Computed values

a ScMnPt$_{2}$(100) slab (space group I4/mmm) (film thickness 8.2 Å) was studied in HSE06, where its calculated band-gap energy equals 0.00 eV. Within HSE12s, a Sc$_{3}$Ga(111) slab (space group Pm$\bar{3}$m) (film thickness 10.0 Å) is found to have a calculated band-gap energy of 0.00 eV. Within LDA, an As atom occupying a Sn lattice site in Fe$_{3}$SnC (space group Pm$\bar{3}$m) (on 1 of 8 sublattice sites) is found to have an electronic DOS in a window of about ±0.4 eV centered on the Fermi energy of 1.097 states/eV per atom. a Ca$_{4}$BiTe$_{2}$Br(100) slab (space group I4/mmm) (film thickness 6.3 Å) was studied in HISS+SOC (remark: doubtful: it includes the strain energy of another functional's geometry), where its specific surface energy equals 0.31 J m⁻². A neutral Ni antisite on the In site in PdNiAuIn (space group Pmmm) (32-atom cell, μ$_{i}$ = μ$_{i}$(pure element)) was studied in SevenNet-l3i5 (machine-learned potential), where its defect formation energy equals 1.42 eV. Within r2SCAN, a Pb$_{2}$HgS$_{2}$I$_{2}$(010) slab (space group C2/m) (film thickness 8.9 Å) is found to have a VBM depth below vacuum of 5.98 eV. Within PET-OMat-S (machine-learned potential), Sc3ZrPd2 (space group P4/mmm) is found to have a K$_{0}$ of 87 GPa. a SrIn$_{8}$(100) slab (space group I4/mmm) (film thickness 19.6 Å) was studied in r2SCAN+D4 (remark: doubtful: the cells may differ in a second way, such as a distortion that only some of them made, so their differences needn't come from the stated change), where its electronic DOS in a window of about ±0.2 eV centered on the Fermi energy equals 0.475 states/eV per atom. The (010) surface of PbCdSnTe3 (space group Imm2) (9.4 Å film) was studied in PET-OMAD-S (machine-learned potential), where its specific surface energy equals 0.22 J m⁻². Within HSE06, a Mg atom occupying a Ti lattice site (site 2 of 3) in Ti$_{5}$Cu$_{3}$ (space group P4/mmm) (on 1 of 20 sublattice sites) is found to have an electronic DOS in a window of about ±0.4 eV centered on the Fermi energy of 0.638 states/eV per atom. The (11-20) surface of MgBe2P2 (space group P-3m1) (9.1 Å film) was studied in LAK, where its EA equals 3.71 eV. Within r2SCAN, FeCuIr$_{4}$Al$_{8}$ (space group Pmmm) is found to have a cell volume per atom of 14.5 A^3/atom. Within PBEsol, a neutral Cs interstitial in Cs3CdCl5 (space group I4/mcm) (36-atom cell) is found to have a total spin moment m$_{s}$ of the cell of 1 μB and a maximum spin magnetic moment on a single atom of 0.267 μB. InAl5PAs5 (space group Cm) was studied in PET-OMat-S (machine-learned potential), where its K$_{0}$ equals 66 GPa. Within PBEsol, a neutral Hf antisite on the Pt site in HfPtPd$_{2}$ (space group P4/mmm) (calculated in a cell of 32 atoms) (remark: doubtful: the average over energy may be far from the value at the Fermi level itself, and can even change the other way) is found to have an electronic DOS in a window of about ±0.4 eV centered on the Fermi energy of 0.347 states/eV per atom. Within r2SCAN, a Cd$_{6}$SSe$_{4}$Te(100) slab (space group C2) (film thickness 19.4 Å) is found to have an EA of 4.48 eV. Within HSE06, a KAlTi$_{2}$O$_{6}$(100) slab (space group C2/c) (film thickness 8.4 Å) is found to have a specific surface energy of 1.27 J m⁻². Within PBEsol, a Li atom occupying a Si lattice site (site 1 of 2) in SiO$_{2}$ (space group C2/m) (on 1 of 12 sublattice sites) (remark: doubtful: it relaxed to a cell whose proportions differ from the given one's by over 8%) is found to have a calculated maximum gap around the Fermi energy of 3.311 eV and a calculated ε(lowest unoccupied) − ε(highest occupied) of 0.165 eV. Experimentally, undoped SiO2 (hexagonal, P3121) has a band gap of 8.9 eV (direct). Within MACE-MPA-0 (machine-learned potential), Ba$_{4}$Mg$_{3}$Ag (space group P4/mmm) is found to have a cell volume per atom of 39.4 A^3/atom. A neutral Cu antisite on the Ta site in TaCuGe$_{2}$ (space group P4/nmm) (calculated in a cell of 32 atoms) was studied in r2SCAN+SOC, where its electronic DOS in a window of about ±0.4 eV centered on the Fermi energy equals 0.235 states/eV per atom. A Bi atom occupying a S lattice site (next to 1 Mo and 2 Ti) in TiMo$_{2}$S$_{3}$Se$_{3}$ (space group Cm) (on 1 of 9 sublattice sites) was studied in SCAN+rVV10 (remark: doubtful: it includes the strain energy of another functional's geometry), where its ΔE$_{sub}$ equals 2.51 eV. Cd substituting for B (site 2 of 5) in MgB7 (space group C2/m) (1 in 56) was studied in r2SCAN, where its ΔE$_{sub}$ equals 6.69 eV. Within r2SCAN+D3(BJ), a neutral Se vacancy in Bi4SeS2 (space group R-3m) (28-atom cell, from the pure elements) is found to have a defect formation energy of 2.48 eV. Within PBEsol, an IrNiO$_{4}$(110) slab (space group I4$_{1}$md) (film thickness 8.8 Å) is found to have a work function φ of 6.52 eV. Within r2SCAN, a neutral Se vacancy (site 2 of 4) in Na2B2Se7 (space group P-1) (44-atom cell, from the pure elements) is found to have a defect formation energy of 0.86 eV. Within r2SCAN+rVV10, a neutral Pb interstitial in PbSn$_{3}$S$_{4}$ (space group Pm) (calculated in a cell of 32 atoms) is found to have a largest displacement of a host atom of 1.102 Å. a NiTe(11$\bar{2}$0) slab (space group R3m) (film thickness 5.2 Å) was studied in r2SCAN, where its mean nearest-neighbour distance equals 2.459 Å, its slab thickness d between the centres of the outermost atoms equals 3.744 Å and its min. internuclear distance equals 2.384 Å. Within PBEsol, a neutral Sb vacancy (next to 2 B) in InB$_{4}$Sb$_{5}$ (space group Cm) (calculated in a cell of 30 atoms) is found to have a largest displacement of a host atom of 0.707 Å. Within PBEsol, a (010) thin film of Mn$_{3}$Fe$_{2}$Co (approximately 8 Å thick, indexed in the unit cell of the ordered structure) (remark: doubtful) is found to have a work function φ of 4.96 eV. a Ta$_{6}$Al$_{7}$(10$\bar{1}$1) slab (space group R$\bar{3}$m) (film thickness 4.4 Å) was studied in PBEsol, where its electronic DOS in a window of about ±0.2 eV centered on the Fermi energy equals 0.756 states/eV per atom. orthorhombic TmMnO$_{3}$ was studied in HSE06, where its maximum spin magnetic moment on a single atom equals 3.385 μB. In the lab, TmMnO3 (Pnma) shows an ordered moment of 3.75 μB (for Mn, at 2 K, by neutron diffraction, on a powder). Within r2SCAN, an Ag$_{5}$Cu$_{3}$(100) slab (space group I4mm) (film thickness 5.9 Å) is found to have a work function φ of 4.33 eV.